Relaxed structures from a DFT study of Ag on Ta's site in Ta3N5 (Cmcm)

They can include metastable forms and reference structures, such as a clean host or a free molecule. Learned potentials proposed many of the starting structures, and made any amorphous part.

A periodic cell (AgN50Ta29, charge -4), relaxed in r2SCAN:
80
Lattice="0 -10.2616 0 0 0 10.2984 -9.6807 -5.1308 0" pbc="T T T"
Ta -7.731 -11.679 0.604
Ta -3.845 -11.667 0.62
Ta -9.657 -6.503 0.593
Ta -5.789 -6.538 0.625
Ta -1.9 -6.538 0.606
N -9.663 -12.225 0.713
N -5.78 -12.268 0.752
N -7.731 -7.123 0.753
N -3.86 -7.132 0.752
N -1.913 -1.988 0.753
N -9.655 -14.899 1.118
N -7.737 -9.834 1.234
N -3.887 -9.812 1.223
N -5.761 -4.682 1.22
N -1.904 -4.691 1.234
N -9.663 -7.648 2.542
N -5.807 -7.588 2.543
Ta -9.674 -13.424 2.63
N -7.703 -12.745 2.553
Ta -7.755 -8.294 2.574
Ta -3.882 -8.266 2.562
N -1.945 -7.613 2.557
Ta -1.907 -3.154 2.578
Ta -5.785 -3.133 2.57
N -3.835 -2.439 2.553
N -9.664 -14.961 3.741
N -7.656 -9.813 3.913
N -3.863 -9.796 3.915
N -5.773 -4.664 3.911
N -1.983 -4.668 3.912
N -9.667 -12.062 4.226
N -5.754 -12.248 4.341
N -7.729 -7.125 4.348
N -3.894 -7.105 4.334
N -1.899 -1.976 4.375
Ta -7.752 -11.721 4.548
Ta -3.83 -11.644 4.537
Ta -1.899 -6.577 4.538
Ta -5.811 -6.506 4.539
Ta -9.646 -6.407 4.495
Ta -7.721 -8.939 5.714
Ta -3.847 -8.875 5.748
Ta -1.912 -3.796 5.718
Ta -5.803 -3.739 5.761
N -7.643 -13.33 5.894
N -9.657 -8.544 5.945
N -5.786 -8.282 5.893
N -2.014 -8.18 5.893
N -3.848 -3.145 5.896
N -9.491 -5.944 6.343
N -7.642 -10.75 6.375
N -3.819 -10.749 6.373
N -5.828 -5.623 6.369
N -1.998 -5.608 6.373
Ag -0.063 -9.073 6.56
N -5.735 -13.009 7.745
Ta -7.709 -12.289 7.669
N -7.695 -7.941 7.744
Ta -9.635 -7.287 7.678
Ta -5.8 -7.178 7.718
Ta -1.928 -7.14 7.67
N -1.927 -2.769 7.739
Ta -3.824 -2.043 7.712
N -3.907 -7.872 7.758
N -9.663 -12.548 7.999
N -9.676 -5.696 9.048
N -7.589 -10.772 9.082
N -3.848 -10.768 9.063
N -5.789 -5.642 9.063
N -2.053 -5.629 9.087
N -7.703 -13.479 9.517
N -1.94 -8.346 9.516
Ta -9.672 -14.052 9.593
N -9.658 -8.387 9.579
N -5.795 -8.304 9.567
N -3.847 -3.165 9.562
Ta -7.721 -8.939 9.682
Ta -3.864 -8.917 9.667
Ta -5.787 -3.79 9.666
Ta -1.927 -3.795 9.68

A periodic cell (AgN50Ta29, charge -4), relaxed in r2SCAN with forces of up to 0.12 eV/Å left:
80
Lattice="0 -10.2616 0 0 0 10.2984 -9.6807 -5.1308 0" pbc="T T T"
Ta -7.752 -11.654 0.605
Ta -3.863 -11.641 0.619
Ta -9.675 -6.48 0.592
Ta -5.809 -6.511 0.625
Ta -1.919 -6.507 0.608
N -0.003 -7.068 0.715
N -5.799 -12.244 0.752
N -7.751 -7.097 0.752
N -3.879 -7.102 0.751
N -1.931 -1.959 0.755
N -9.667 -14.875 1.119
N -7.753 -9.812 1.235
N -3.904 -9.786 1.224
N -5.781 -4.655 1.222
N -1.922 -4.659 1.236
N -5.826 -7.565 2.54
N 0 -2.482 2.544
N -7.722 -12.72 2.556
Ta -7.772 -8.27 2.574
Ta -0.016 -8.264 2.63
Ta -3.902 -8.24 2.559
N -1.965 -7.584 2.556
Ta -5.804 -3.108 2.572
Ta -1.926 -3.123 2.585
N -3.854 -2.41 2.559
N -0.008 -9.804 3.741
N -7.683 -9.792 3.912
N -3.883 -9.768 3.916
N -5.798 -4.638 3.914
N -2.001 -4.635 3.914
N -0.01 -6.908 4.227
N -5.776 -12.222 4.344
N -7.745 -7.105 4.342
N -3.914 -7.077 4.332
N -1.915 -1.941 4.384
Ta -3.851 -11.616 4.538
Ta -5.83 -6.481 4.54
Ta -1.921 -6.544 4.538
Ta -9.657 -6.378 4.502
Ta -7.775 -11.7 4.551
Ta -7.741 -8.919 5.713
Ta -3.873 -8.848 5.748
Ta -1.931 -3.764 5.724
Ta -5.827 -3.712 5.764
N -7.67 -13.309 5.897
N -9.676 -8.516 5.946
N -5.808 -8.257 5.892
N -2.043 -8.144 5.893
N -3.871 -3.117 5.898
N -9.412 -5.925 6.346
N -7.664 -10.728 6.378
N -3.841 -10.721 6.376
N -5.845 -5.599 6.369
N -2.019 -5.578 6.373
Ag -0.134 -9.07 6.503
N -5.758 -12.985 7.747
Ta -7.735 -12.27 7.67
Ta -3.846 -12.277 7.712
N -7.711 -7.925 7.748
Ta -9.645 -7.255 7.678
Ta -5.819 -7.152 7.719
Ta -1.946 -7.112 7.674
N -1.944 -2.731 7.738
N -3.927 -7.848 7.759
N -0.006 -7.416 7.988
N -0.029 -0.532 9.043
N -7.618 -10.75 9.082
N -3.868 -10.741 9.066
N -5.81 -5.617 9.064
N -2.066 -5.6 9.086
N -7.724 -13.457 9.517
N -1.96 -8.315 9.519
Ta -0.014 -8.897 9.598
N -9.675 -8.354 9.581
N -5.814 -8.279 9.57
N -3.865 -3.14 9.561
Ta -7.74 -8.916 9.683
Ta -3.884 -8.889 9.667
Ta -5.808 -3.764 9.666
Ta -1.946 -3.765 9.682

A periodic cell (AgN50Ta29), relaxed in r2SCAN with forces of up to 1.31 eV/Å left:
80
Lattice="0 -10.2616 0 0 0 10.2984 -9.6807 -5.1308 0" pbc="T T T"
Ta -7.684 -11.657 0.588
Ta -3.856 -11.622 0.63
Ta -5.803 -6.49 0.631
Ta -1.979 -6.52 0.603
N -9.679 -12.199 0.721
Ta -9.664 -6.514 0.699
N -5.784 -12.239 0.761
N -7.743 -7.094 0.759
N -3.888 -7.109 0.758
N -1.925 -1.961 0.767
N -9.641 -14.899 1.193
N -7.711 -9.811 1.231
N -3.875 -9.782 1.236
N -5.804 -4.652 1.231
N -1.965 -4.673 1.236
N -7.724 -12.716 2.547
Ta -0.007 -8.105 2.487
N -9.672 -7.639 2.484
N -1.958 -7.568 2.542
Ta -7.663 -8.33 2.555
Ta -3.878 -8.259 2.589
N -5.795 -7.59 2.559
Ta -2.019 -3.186 2.561
Ta -5.821 -3.128 2.586
N -3.875 -2.455 2.562
N -0.124 -9.91 3.743
N -3.872 -9.782 3.935
N -1.948 -4.656 3.948
N -5.798 -4.65 3.931
N -7.696 -9.784 3.954
N -9.678 -12.15 4.213
N -7.716 -7.094 4.342
Ta -9.669 -6.764 4.338
N -5.799 -12.229 4.367
N -3.868 -7.101 4.381
N -1.957 -1.972 4.366
Ta -3.892 -11.626 4.544
Ta -7.79 -11.713 4.607
Ta -1.876 -6.568 4.594
Ta -5.777 -6.485 4.559
N -9.467 -15.102 4.965
Ta -7.716 -8.886 5.746
Ta -1.956 -3.747 5.744
Ta -3.848 -8.873 5.787
Ta -5.831 -3.726 5.787
N -7.671 -13.308 5.941
N -5.815 -8.289 5.923
N -1.978 -8.224 5.942
N -9.674 -8.112 5.942
N -3.854 -3.161 5.926
N -7.83 -10.698 6.402
N -3.852 -10.748 6.381
N -5.836 -5.611 6.381
N -1.876 -5.576 6.389
Ag -0.38 -9.602 6.928
Ta -7.751 -12.278 7.668
Ta -3.87 -12.278 7.736
Ta -5.794 -7.144 7.736
Ta -1.924 -7.123 7.691
N -5.764 -12.979 7.762
N -7.729 -7.846 7.771
N -3.899 -7.841 7.761
N -1.94 -2.719 7.767
Ta -9.674 -7.31 7.936
N 0 -7.555 7.958
N -0.014 -0.46 8.889
N -7.627 -10.74 9.081
N -3.853 -10.748 9.082
N -5.803 -5.62 9.08
N -2.045 -5.602 9.086
N -7.723 -13.432 9.55
N -9.674 -8.329 9.6
N -5.795 -8.291 9.568
N -1.949 -8.301 9.56
N -3.874 -3.156 9.577
Ta -7.666 -8.92 9.684
Ta -3.868 -8.894 9.679
Ta 0 -8.825 9.667
Ta -5.813 -3.766 9.669
Ta -2.01 -3.781 9.693

A periodic cell (AgN50Ta29, atomic moments summing to 1.4 μB), relaxed in r2SCAN with forces of up to 1.28 eV/Å left:
80
Lattice="0 -10.2616 0 0 0 10.2984 -9.6807 -5.1308 0" pbc="T T T"
Ta -7.691 -11.661 0.597
Ta -3.857 -11.627 0.622
Ta -5.81 -6.491 0.625
Ta -1.979 -6.52 0.617
N -3.892 -7.106 0.748
N 0.001 -7.084 0.724
Ta -9.675 -6.504 0.678
N -5.783 -12.242 0.752
N -7.753 -7.099 0.756
N -1.922 -1.968 0.768
N -9.673 -14.914 1.211
N -7.722 -9.811 1.229
N -3.871 -9.785 1.228
N -5.804 -4.652 1.224
N -1.964 -4.668 1.239
N -7.72 -12.7 2.538
Ta -0.008 -8.136 2.511
N -9.673 -7.587 2.527
N -5.798 -7.589 2.547
N -1.963 -7.555 2.535
Ta -7.667 -8.312 2.552
Ta -3.877 -8.257 2.578
Ta -2.015 -3.165 2.568
Ta -5.823 -3.126 2.584
N -3.874 -2.449 2.562
N -7.692 -9.787 3.944
N -3.881 -9.776 3.928
N 0 -9.752 3.865
N -5.803 -4.65 3.923
N -1.952 -4.644 3.946
N -9.679 -12.125 4.202
N -7.704 -7.118 4.336
N -5.797 -12.231 4.366
N -3.872 -7.096 4.371
Ta -9.647 -6.734 4.374
N -1.943 -1.943 4.359
Ta -3.889 -11.617 4.538
Ta -7.79 -11.707 4.593
Ta -1.88 -6.565 4.595
Ta -5.775 -6.484 4.553
N -9.325 -15.103 5.076
Ta -7.704 -8.895 5.734
Ta -1.962 -3.744 5.737
Ta -3.843 -8.868 5.779
Ta -5.84 -3.727 5.78
N -7.688 -13.32 5.925
N -5.811 -8.294 5.919
N -1.98 -8.208 5.931
N -9.667 -8.091 5.913
N -3.855 -3.159 5.912
N -7.835 -10.706 6.398
N -3.841 -10.746 6.378
N -5.831 -5.612 6.373
N -1.864 -5.566 6.391
Ag -0.513 -9.749 6.958
N -5.772 -12.979 7.747
Ta -7.77 -12.295 7.664
Ta -3.871 -12.282 7.729
Ta -5.797 -7.148 7.733
Ta -1.919 -7.127 7.688
N -7.734 -7.85 7.762
N -3.898 -7.841 7.755
N -1.936 -2.722 7.755
N -0.006 -7.609 7.936
Ta -9.674 -7.318 7.937
N -0.04 -0.477 8.925
N -7.639 -10.751 9.076
N -3.852 -10.751 9.075
N -5.813 -5.622 9.072
N -2.03 -5.608 9.083
N -7.729 -13.442 9.548
N -9.677 -8.346 9.592
N -5.799 -8.295 9.559
N -1.951 -8.298 9.56
N -3.875 -3.16 9.564
Ta -7.671 -8.935 9.681
Ta -3.87 -8.894 9.673
Ta -0.005 -8.823 9.679
Ta -5.816 -3.768 9.665
Ta -2.01 -3.794 9.695

A periodic cell (AgN50Ta29, charge +1, atomic moments summing to 0.7 μB), relaxed in r2SCAN with forces of up to 0.27 eV/Å left:
80
Lattice="0 -10.2616 0 0 0 10.2984 -9.6807 -5.1308 0" pbc="T T T"
Ta -7.743 -11.615 0.601
Ta -3.873 -11.635 0.604
Ta -9.614 -6.453 0.58
Ta -5.756 -6.486 0.605
N -9.669 -12.195 0.733
N -5.805 -12.226 0.747
N -7.703 -7.082 0.736
Ta -1.917 -6.51 0.686
N -1.893 -1.95 0.717
N -3.859 -7.106 0.78
N -9.676 -14.885 1.135
N -7.74 -9.75 1.207
N -3.884 -9.783 1.214
N -5.822 -4.651 1.212
N -1.942 -4.628 1.237
N -1.933 -7.576 2.542
N -9.652 -7.494 2.542
Ta -5.821 -3.111 2.547
Ta -1.955 -3.068 2.531
N -3.859 -2.415 2.525
Ta -9.66 -13.422 2.61
N -7.736 -12.709 2.555
Ta -3.848 -8.293 2.607
Ta -7.684 -8.242 2.563
N -5.765 -7.576 2.596
N -9.661 -14.976 3.794
N -3.762 -9.806 3.939
N -7.701 -9.734 3.92
N -5.705 -4.662 3.897
N -1.924 -4.585 3.874
N -5.79 -12.248 4.322
N -0.006 -6.946 4.252
Ta -9.668 -6.502 4.324
N -7.715 -7.033 4.385
Ta -1.888 -6.379 4.375
N -1.948 -2.042 4.375
Ta -3.884 -11.658 4.506
Ta -7.753 -11.641 4.535
N -3.782 -7.194 4.482
Ta -5.752 -6.48 4.512
Ta -7.801 -8.861 5.733
Ta -4.025 -8.937 5.822
Ta -5.791 -3.746 5.75
Ta -1.92 -3.726 5.788
Ag -9.674 -13.84 5.874
N -7.61 -13.28 5.897
N -5.833 -8.362 5.908
N -3.84 -3.171 5.904
N -0.001 -3.015 5.925
N -1.896 -5.696 6.269
N -5.812 -5.629 6.346
N -4.147 -10.812 6.356
N -7.832 -10.685 6.369
N -1.726 -9.858 6.379
N -0.961 -0.525 6.42
N -3.752 -7.843 7.57
N -5.775 -13.002 7.743
Ta -3.901 -12.296 7.719
Ta -7.733 -12.239 7.673
N -7.712 -7.738 7.716
Ta -5.772 -7.115 7.723
N -1.959 -2.793 7.743
N -0.024 -7.576 7.849
Ta 0 -2.06 7.83
Ta -1.89 -6.941 7.851
N -9.596 -5.572 8.967
N -7.63 -10.708 9.065
N -3.785 -10.747 9.053
N -5.731 -5.608 9.059
N -1.957 -5.555 9.119
N -7.731 -13.389 9.509
N -9.649 -8.285 9.501
N -5.739 -8.283 9.485
Ta -9.669 -13.958 9.63
N -1.938 -8.258 9.572
N -3.875 -3.147 9.578
Ta -7.666 -8.876 9.66
Ta -3.821 -8.91 9.693
Ta -5.82 -3.742 9.668
Ta -1.966 -3.689 9.721

A periodic cell (AgN50Ta29, charge +1, atomic moments summing to 2.2 μB), relaxed in r2SCAN with forces of up to 1.23 eV/Å left:
80
Lattice="0 -10.2616 0 0 0 10.2984 -9.6807 -5.1308 0" pbc="T T T"
Ta -7.729 -11.598 0.595
Ta -3.875 -11.631 0.591
Ta -9.623 -6.46 0.578
Ta -5.758 -6.493 0.594
N -9.661 -12.204 0.748
N -5.803 -12.227 0.741
N -7.709 -7.083 0.744
Ta -1.921 -6.507 0.674
N -1.899 -1.951 0.728
N -3.851 -7.11 0.776
N -9.653 -14.89 1.185
N -3.876 -9.784 1.21
N -7.738 -9.741 1.206
N -5.821 -4.66 1.212
N -1.948 -4.632 1.233
N -1.923 -7.567 2.544
Ta -5.821 -3.13 2.545
Ta -1.972 -3.069 2.531
N -3.873 -2.433 2.524
Ta -9.645 -13.385 2.592
N -7.727 -12.685 2.552
Ta -3.835 -8.297 2.61
Ta -7.675 -8.233 2.571
N -5.755 -7.594 2.595
N -9.66 -7.474 2.57
N -9.623 -14.932 3.875
N -3.723 -9.818 3.946
N -7.704 -9.732 3.923
N -5.709 -4.679 3.904
N -1.911 -4.591 3.873
N -5.803 -12.253 4.324
N -0.001 -6.97 4.278
N -7.707 -7.037 4.382
Ta -9.676 -6.528 4.351
Ta -1.883 -6.383 4.386
N -1.96 -2.044 4.364
Ta -3.903 -11.671 4.513
Ta -7.736 -11.618 4.522
N -3.77 -7.205 4.481
Ta -5.735 -6.511 4.534
Ta -5.801 -3.767 5.745
Ta -3.874 -8.983 5.846
Ta -7.741 -8.842 5.761
Ag 0.001 -8.751 5.793
Ta -1.916 -3.719 5.782
N -7.621 -13.303 5.893
N -5.792 -8.359 5.925
N -9.672 -8.077 5.902
N -3.84 -3.19 5.899
N -4.228 -10.844 6.345
N -1.877 -5.687 6.28
N -7.801 -10.683 6.362
N -1.049 -10.69 6.429
N -1.883 -9.726 6.358
N -5.809 -5.633 6.358
N -3.753 -7.821 7.615
N -5.784 -13.015 7.74
Ta -3.915 -12.3 7.697
Ta -7.729 -12.249 7.664
N -7.735 -7.741 7.719
Ta -5.77 -7.145 7.703
N -1.953 -2.806 7.735
N -0.008 -7.651 7.786
Ta -1.872 -6.967 7.842
Ta -0.051 -2.002 7.793
N -3.792 -10.745 9.047
N -9.63 -5.559 9.004
N -7.677 -10.708 9.058
N -5.747 -5.618 9.061
N -1.911 -5.565 9.111
N -7.73 -13.388 9.512
N -9.663 -8.251 9.487
N -5.751 -8.295 9.489
Ta -7.693 -8.867 9.644
N -1.921 -8.258 9.571
N -3.872 -3.157 9.562
Ta -9.657 -13.952 9.661
Ta -3.821 -8.901 9.678
Ta -5.815 -3.755 9.662
Ta -1.959 -3.696 9.715

A periodic cell (AgN50Ta29, charge +2), relaxed in r2SCAN with forces of up to 0.95 eV/Å left:
80
Lattice="0 -10.2616 0 0 0 10.2984 -9.6807 -5.1308 0" pbc="T T T"
Ta -7.69 -11.675 0.646
Ta -3.874 -11.627 0.605
Ta -5.819 -6.512 0.616
Ta -1.98 -6.523 0.625
N -7.782 -7.123 0.742
Ta -0.029 -1.365 0.651
N -5.785 -12.251 0.759
N -3.895 -7.114 0.751
N -0.001 -7.109 0.759
N -1.94 -1.985 0.764
N -7.704 -9.808 1.233
N -3.868 -9.794 1.22
N -5.818 -4.663 1.207
N -1.983 -4.664 1.242
N -0.024 -9.805 1.271
N -7.708 -12.69 2.537
Ta -0.013 -8.162 2.543
N -5.813 -7.58 2.547
Ta -7.686 -8.27 2.558
Ta -3.882 -8.266 2.575
N -1.958 -7.613 2.55
Ta -5.806 -3.151 2.594
Ta -2.018 -3.16 2.583
N -3.881 -2.458 2.59
N -0.004 -2.394 2.58
N -7.768 -9.761 3.912
N -3.934 -9.782 3.922
N -5.786 -4.681 3.904
N -1.943 -4.625 3.956
N -9.281 -14.809 4.118
N -0.004 -6.97 4.191
Ta -9.658 -6.594 4.33
N -5.831 -12.279 4.425
Ta -7.788 -11.62 4.446
N -7.722 -7.135 4.367
N -3.868 -7.116 4.37
N -1.931 -1.859 4.37
Ta -3.903 -11.603 4.526
Ta -5.77 -6.514 4.539
Ta -1.874 -6.562 4.597
N -8.745 -14.643 5.321
N -7.926 -13.651 5.629
Ta -1.917 -3.741 5.747
Ta -7.732 -8.877 5.766
Ta -3.853 -8.868 5.783
Ta -5.751 -3.773 5.768
N -5.83 -8.309 5.909
N -1.971 -8.222 5.921
N -9.668 -8.014 5.891
N -3.851 -3.22 5.902
N -7.795 -10.804 6.315
N -3.853 -10.762 6.366
N -5.804 -5.63 6.367
N -1.826 -5.563 6.397
Ag -0.605 -9.783 6.904
N -5.878 -12.981 7.62
Ta -3.901 -12.283 7.716
N -7.745 -7.906 7.743
N -3.897 -7.848 7.744
Ta -5.802 -7.172 7.732
Ta -1.915 -7.13 7.691
N -1.958 -2.69 7.742
Ta -7.797 -12.191 7.765
N -9.673 -12.789 7.918
Ta -0.01 -2.183 7.925
N -0.034 -0.484 8.95
N -7.702 -10.758 9.081
N -3.885 -10.759 9.065
N -5.857 -5.64 9.062
N -2.025 -5.619 9.092
N -3.916 -3.173 9.508
N -7.734 -13.435 9.577
N -5.812 -8.307 9.558
N -1.949 -8.301 9.555
N -0.02 -3.229 9.567
Ta -7.696 -8.914 9.713
Ta -3.874 -8.899 9.672
Ta -0.008 -8.818 9.695
Ta -5.841 -3.797 9.675
Ta -2.031 -3.797 9.697

A periodic cell (AgN100Ta59, charge +2), relaxed in r2SCAN with forces of up to 0.44 eV/Å left:
160
Lattice="5.8084 -5.1308 10.2984 5.8084 -5.1308 -10.2984 13.553 5.1308 0" pbc="T T T"
Ta 15.498 -1.367 -9.697
N 13.562 -1.948 -9.554
N 5.805 -4.651 -9.107
N 15.477 -2.446 -7.753
Ta 9.674 -3.099 -7.703
Ta 13.529 -3.117 -7.748
N 11.619 -2.416 -7.749
N 5.76 -4.703 -6.403
N 13.553 -4.657 -6.388
N 9.722 -4.635 -6.376
N 15.57 0.468 -6.349
Ta 19.35 -1.435 -6.077
N 21.315 -1.919 -5.957
N 13.535 -1.987 -5.945
N 17.394 -1.955 -5.936
N 9.698 -1.941 -5.949
Ta 7.719 -1.366 -5.757
Ta 11.608 -1.36 -5.779
Ta 15.447 -1.386 -5.776
Ta 9.688 -6.464 -5.75
Ta 13.544 -3.763 -4.55
Ag 5.826 -3.668 -4.455
Ta 9.689 -3.72 -4.532
Ta 17.434 -3.696 -4.519
Ta 15.275 1.347 -4.489
N 15.495 -3.175 -4.404
N 11.633 -3.122 -4.398
N 7.852 -3.025 -4.399
N 19.351 -2.841 -4.381
N 13.485 1.916 -4.405
N 9.667 -5.595 -3.927
N 13.542 -5.609 -3.927
N 11.561 -0.466 -3.931
N 15.199 -0.54 -3.937
N 7.71 -0.429 -3.92
N 17.596 0.501 -3.837
N 18.033 -0.455 -3.375
N 15.599 2.429 -2.741
N 11.609 -7.82 -2.591
Ta 9.678 -7.123 -2.575
Ta 13.545 -7.132 -2.573
N 9.712 -2.676 -2.555
N 13.549 -2.745 -2.57
Ta 15.435 -2.052 -2.574
Ta 7.746 -1.987 -2.627
Ta 11.618 -2.001 -2.581
N 11.631 2.503 -2.596
Ta 13.56 3.147 -2.579
N 17.375 -2.849 -2.537
N 21.276 -2.653 -2.542
N 5.754 -2.536 -2.499
Ta 19.331 -2.085 -2.391
Ta 3.908 -1.802 -2.448
N 19.429 -0.461 -1.274
N 9.689 -5.595 -1.23
N 13.537 -5.611 -1.214
N 17.383 -5.608 -1.214
N 21.328 -5.58 -1.223
N 11.666 -0.458 -1.245
N 15.571 -0.495 -1.246
N 3.861 -0.419 -1.179
N 7.784 -0.447 -1.242
N 9.688 -8.275 -0.766
N 13.549 -8.27 -0.76
N 7.744 -3.138 -0.794
N 9.699 1.995 -0.792
N 13.602 1.983 -0.827
N 19.348 -3.179 -0.745
N 3.862 -3.143 -0.738
N 11.618 -3.132 -0.75
N 15.46 -3.149 -0.716
Ta 11.636 1.393 -0.653
Ta 11.629 -8.858 -0.605
Ta 13.527 -3.768 -0.602
Ta 17.363 -3.777 -0.599
Ta 5.818 -3.704 -0.638
Ta 9.679 -3.736 -0.637
Ta 21.34 -3.745 -0.588
Ta 15.529 1.344 -0.62
Ta 7.753 1.399 -0.644
Ta 9.685 -6.468 0.609
Ta 13.521 -6.488 0.646
Ta 17.435 -6.486 0.638
Ta 11.637 -1.355 0.6
Ta 15.498 -1.382 0.622
Ta 7.749 -1.335 0.577
Ta 13.561 3.782 0.552
N 5.815 -1.964 0.74
N 9.683 -1.936 0.733
Ta 3.873 -1.357 0.683
Ta 19.381 -1.351 0.67
N 11.634 3.171 0.735
N 11.603 -7.1 0.762
N 15.48 -7.096 0.759
N 17.444 -1.964 0.77
N 21.301 -1.963 0.76
N 13.561 -1.946 0.768
N 15.491 3.178 0.763
N 5.814 -4.63 1.202
N 9.682 -4.615 1.22
N 13.518 -4.636 1.24
N 21.297 -4.648 1.237
N 3.877 0.497 1.239
N 7.725 0.5 1.204
N 11.607 0.505 1.193
N 15.496 0.494 1.202
N 17.418 -4.644 1.255
N 9.663 -7.565 2.546
Ta 9.686 -3.046 2.53
Ta 11.55 1.995 2.545
Ta 15.548 2.016 2.548
N 13.551 2.701 2.526
Ta 11.614 -8.283 2.633
N 13.546 -7.582 2.575
Ta 5.848 -3.101 2.566
Ta 13.548 -3.088 2.59
Ta 17.422 -3.087 2.587
Ta 21.325 -3.149 2.603
N 3.896 -2.434 2.554
N 7.747 -2.387 2.565
N 11.617 -2.39 2.567
N 15.497 -2.397 2.583
N 19.393 -2.4 2.581
N 5.869 -4.644 3.905
N 9.625 -4.567 3.882
N 13.606 -4.605 3.933
N 17.412 -4.62 3.927
N 11.601 0.505 3.916
N 15.477 0.539 3.927
N 11.586 -6.933 4.263
Ta 9.698 -6.373 4.346
N 5.806 -1.987 4.392
N 9.682 -1.996 4.421
N 13.549 -1.914 4.378
N 17.437 -1.916 4.392
N 21.361 -2.056 4.493
Ta 7.744 -1.366 4.531
Ta 11.622 -1.328 4.542
Ta 15.483 -1.314 4.536
Ta 19.385 -1.345 4.505
Ta 13.538 -3.734 5.747
Ta 17.34 -3.764 5.758
Ta 5.805 -3.743 5.772
Ta 9.677 -3.738 5.797
Ta 15.465 1.453 5.767
N 3.846 -3.154 5.915
N 7.739 -3.17 5.919
N 11.608 -3.146 5.915
N 15.467 -3.092 5.908
N 9.696 -5.703 6.261
N 19.361 -0.488 6.34
N 11.682 -0.439 6.372
N 15.41 -0.405 6.372
N 9.676 -2.703 7.719
N 13.552 -2.641 7.728
Ta 11.626 -1.984 7.718
Ta 15.482 -1.958 7.718
N 19.401 -0.459 9.03
N 11.62 -3.14 9.532
Ta 9.687 -3.661 9.738
